According to DFT-LDA, the point defect Va_Ti⁰ in TiVN (space group P3m1) (27-atom supercell) has a DOS near E_F (about ±0.4 eV) of 0.692 states/eV per atom. According to rMS-RPBEl, a neutral N vacancy (next to 3 Mo and 3 W) in TaW4MoN6 (space group P-6m2) (48-atom cell) has a DOS near E_F (about ±0.4 eV) of 0.427 states/eV per atom. According to DFT (PBEsol), the point defect Bᵢ⁰ in Au₇Cu₂ (space group P-62m) (27-atom supercell) (remark: doubtful) has a DOS near E_F (about ±0.4 eV) of 0.295 states/eV per atom. According to DFT-LDA, the point defect Cd_In (site 2 of 2) in ordered MgIn₀.₈Ga₀.₂ (space group P4/mmm) (sublattice concentration 1/16) has a DOS near E_F (about ±0.4 eV) of 0.374 states/eV per atom. According to DFT (PBEsol), MoAl12 (space group Im-3) has a DOS near E_F (about ±0.4 eV) of 0.341 states/eV per atom. At the HSE06 hybrid DFT level, Hf₃Zr₃NiBi₂ (space group P31m) shows a DOS near E_F (about ±0.4 eV) of 0.502 states/eV per atom. According to r²SCAN+SOC, the point defect Hᵢ⁰ in ZnSn₂ (space group Fm-3m) (24-atom supercell) (remark: doubtful) has a DOS near E_F (about ±0.4 eV) of 0.362 states/eV per atom. At the r2SCAN meta-GGA level, the point defect Oᵢ⁰ in Ta₄Nb₃VC₈ (space group P2/m) (32-atom supercell) shows a DOS near E_F (about ±0.4 eV) of 0.333 states/eV per atom. According to r2SCAN meta-GGA, the point defect N_C (next to 3 Hf and 1 Ta) in HfTaSi₂C₄ (space group P3m1) (doped with 6.25% nitrogen) has a DOS near E_F (about ±0.4 eV) of 0.226 states/eV per atom. According to vdW-DF-C09, the point defect Au_Pd⁰ in CrPd₂Au (space group P4/mmm) (32-atom supercell) has a DOS near E_F (about ±0.4 eV) of 0.916 states/eV per atom, a spin polarisation of the electronic states near the Fermi level of 72.28 %, a net spin magnetic moment per cell of 27.97 μ_B and a maximum site-projected spin moment of 3.456 μ_B. According to HSEsol, Zr₁₀AlSn₅ (space group C2) (pair in the middle configuration) has a DOS near E_F (about ±0.4 eV) of 0.438 states/eV per atom. At the HSE06 hybrid DFT level, the point defect Al_Zn⁰ in Ba₄ZnAl (space group P4/mmm) (24-atom supercell) shows a DOS near E_F (about ±0.4 eV) of 0.739 states/eV per atom. At the DFT (PBEsol) level, the point defect Va_Al⁰ in CaCu₂AlS₄ (space group I-42m) (32-atom supercell) shows a DOS near E_F (about ±0.4 eV) of 0.456 states/eV per atom. According to DFT-LDA, Pb substituting for Nb in NbPdSi (space group Pnma) (25% Pb) has a DOS near E_F (about ±0.4 eV) of 0.553 states/eV per atom. According to HSE06 hybrid DFT, the point defect Ru_Ta⁰ in LaTa₂Ru₃ (space group P4/mmm) (24-atom supercell) has a DOS near E_F (about ±0.4 eV) of 0.479 states/eV per atom. At the DFT (PBEsol) level, gupeiite (Fe₃Si) shows a DOS near E_F (about ±0.4 eV) of 0.930 states/eV per atom, a spin polarisation of the electronic states near the Fermi level of 20.68 % and a maximum site-projected spin moment of 2.482 μ_B. Measurements on it find an ordered moment of 1.35 μB (DO3 ordered, for Fe, polarized neutron diffraction). According to DFT-LDA, the point defect Ag_Zn in Sc₄Ir₂PdZn (space group R-3m) (sublattice concentration 1/4) has a DOS near E_F (about ±0.4 eV) of 0.584 states/eV per atom. At the DFT-LDA level, TaNb₂W₄Mo (space group Pmmm) shows a DOS near E_F (about ±0.4 eV) of 0.534 states/eV per atom. According to r2SCAN meta-GGA, Zr substituting for Ti in Ti2W5 (space group Fmmm) (25% Zr) has a DOS near E_F (about ±0.4 eV) of 0.767 states/eV per atom. At the r²SCAN+rVV10 level, the point defect Mn_Ti in TiRhAs (space group P31m) (sublattice concentration 1/9) shows a DOS near E_F (about ±0.4 eV) of 0.685 states/eV per atom, a spin polarisation of the electronic states near the Fermi level of 3.08 %, a net spin magnetic moment per cell of 3.399 μ_B and a maximum site-projected spin moment of 4.077 μ_B. According to DFT (PBEsol), the point defect Cu_Ge⁰ in Cu₅Ge (space group C2/m) (36-atom supercell) has a DOS near E_F (about ±0.4 eV) of 0.313 states/eV per atom. At the DFT (PBEsol) level, the point defect Li_Co in hcp Co (space group P6₃/mmc) (sublattice concentration 1/36) shows a DOS near E_F (about ±0.4 eV) of 1.016 states/eV per atom, a spin polarisation of the electronic states near the Fermi level of -44.55 %, a net spin magnetic moment per cell of 55.22 μ_B and a maximum site-projected spin moment of 1.651 μ_B. At the DFT (PBEsol) level, the point defect Mg_In (2-fold site) in In₂SnBi₂ (space group C2/m) (sublattice concentration 1/12) (remark: doubtful) shows a DOS near E_F (about ±0.4 eV) of 0.460 states/eV per atom. At the HSE06 hybrid DFT level, the point defect Sn_In (9-fold site) in La₅In₃O (space group Fmmm) (sublattice concentration 1/12) shows a DOS near E_F (about ±0.4 eV) of 0.650 states/eV per atom.